Computed values

Formula & Space group & System & Method & Result & expt. \\
\hline
strontium silicofluoride & R$\bar{3}$, No. 148 & - & r²SCAN & E$_f$ -3.82 eV/atom & - \\
KNaPbPt$_2$Ir$_4$B$_7$N$_7$Te$_{12}$ & P3, No. 143 & - & r2SCAN+rVV10 & density ρ 6.90 g/cm³; energy above the lowest-energy combination of other phases 93 meV/atom; atomization energy per atom 5.22 eV/atom & - \\
NaGdAg$_8$Cd$_2$Sn$_4$Se$_8$S$_8$ & C2, No. 5 & - & r2SCAN+rVV10 & density ρ 5.37 g/cm³; energy above the lowest-energy combination of other phases 65 meV/atom; atomization energy per atom 3.43 eV/atom & - \\
LiBiS2 & Fd-3m & - & DD-RSH-CAM with spin-orbit coupling & theoretical band gap E$_g$ 1.92 eV & - \\
AgCu2VTe4 & P-42m & interstitial H & the study of a defect (r2SCAN+rVV10, against HSE06's band edges) & defect formation energy for a midgap Fermi level, minimized over the allowed atomic chemical potentials 1.82 eV & - \\
V4Mn5Co & P4/m & - & r²SCAN & magnetic moment per atom 0.55 μB/atom & - \\
NaHgAs$_7$O$_{18}$ (11$\bar{2}$3) & R3m, No. 160 & - & r2SCAN+rVV10 & γ$_{surf}$ 0.89 J/m^2 & - \\
CuAl$_{31}$As$_{31}$I & R3m, No. 160 & - & r2SCANh & density ρ 3.79 g/cm³; energy above the lowest-energy combination of other phases 29 meV/atom & - \\
CaSmHf$_3$N$_5$ & P6$_3$mc, No. 186 & - & r²SCAN & E$_f$ -1.80 eV/atom & - \\
Zn$_2$CrO$_4$ & P4$_1$22, No. 91 & - & r²SCAN & bulk modulus K 185 GPa & - \\
BaCd$_2$ZnTe$_4$ & I$\bar{4}$2m, No. 121 & - & r2SCAN+rVV10 & magnetic moment per atom 0.00 μB/atom & - \\
MnGa$_3$Nb$_{11}$WO$_{36}$ & P1, No. 1 & - & r²SCAN & bulk modulus K 78 GPa & - \\
BaCaSiO$_4$ & P2$_1$2$_1$2$_1$, No. 19 & - & PBE0 & theoretical band gap E$_g$ 7.50 eV & - \\
tantalum dioxide fluoride & P3$_1$21, No. 152 & - & r²SCAN & theoretical band gap E$_g$ 3.67 eV & TaO2F (perovskite-type with empty A site, Pm-3m): band gap 4.1 eV (powder, diffuse reflectance) \\
CaRu$_2$Ge$_2$ & I4/mmm, No. 139 & - & r²SCAN & E$_f$ -0.56 eV/atom & - \\
6H-carborundum & P6$_3$mc, No. 186 & - & evGW0 & theoretical band gap E$_g$ 3.35 eV & band gap 3.03 eV (6H, 300 K) \\